Computed values

1. Sr4InSi3 [Pmm2, No. 25]: MACE-MPA-0 (machine-learned potential) ΔHf -0.43 eV atom⁻¹
2. Zr2SSe3 [Cm]: r²SCAN+rVV10 (remark: doubtful: it includes the strain energy of another functional's geometry) ΔHf -1.29 eV atom⁻¹
3. Sr2ZrPbO6 [I4/m, No. 87]: SevenNet-0 (machine-learned potential) ΔHf -2.49 eV atom⁻¹
4. Co2NiSiO4 [Fmm2, No. 42]: DFT-PBEsol (remark: doubtful: it relaxed to a cell whose proportions differ from the given one's by over 8%) ΔHf -1.16 eV atom⁻¹
5. HgPb4SSe4 [R3m, No. 160]: DFT-PBEsol ΔHf -0.27 eV atom⁻¹
6. Sn2BiSbSe5 [Cmc21, No. 36]: SCAN (remark: doubtful: it includes the strain energy of another functional's geometry) ΔHf -0.24 eV atom⁻¹
7. HfTiO4 [Cmmm, No. 65]: BEEF-vdW ΔHf -3.29 eV atom⁻¹ [observed: HfTiO4 (orthorhombic alpha-PbO2 type, disordered, Pbcn): formation enthalpy = -2034 kJ/mol (powder, 298 K, oxide-melt solution calorimetry with tabulated oxide enthalpies)]
8. OsNi4 [Immm, No. 71]: DFT-PBEsol ΔHf 0.07 eV atom⁻¹
9. Na2MgCdF6 [R3, No. 146]: DFT-PBEsol ΔHf -2.77 eV atom⁻¹
10. IrCuNi2Al4 [R-3m, No. 166]: DFT-r2SCAN ΔHf -0.66 eV atom⁻¹
11. Ca5Se4Te [I4/m, No. 87]: PET-OMAD-S+D3(BJ) (machine-learned potential) ΔHf -2.01 eV atom⁻¹
12. Ge4S2SeTe [R3m]: PET-OMat-S (machine-learned potential) ΔHf -0.17 eV atom⁻¹
13. Fe2Co3Mn4 [C2/m, No. 12]: DFT-HSE06 (remark: doubtful: it includes the strain energy of another functional's geometry) ΔHf 0.65 eV atom⁻¹
14. Y4HfPt5 [P4/mmm, No. 123]: DFT-r2SCAN ΔHf -1.26 eV atom⁻¹
15. Pb5SnZnSe7 [R3m]: DFT-r2SCAN ΔHf -0.59 eV atom⁻¹
16. Mn2Cu3Ge [P63/mmc]: MS2 (remark: not the ground state) ΔHf -0.03 eV atom⁻¹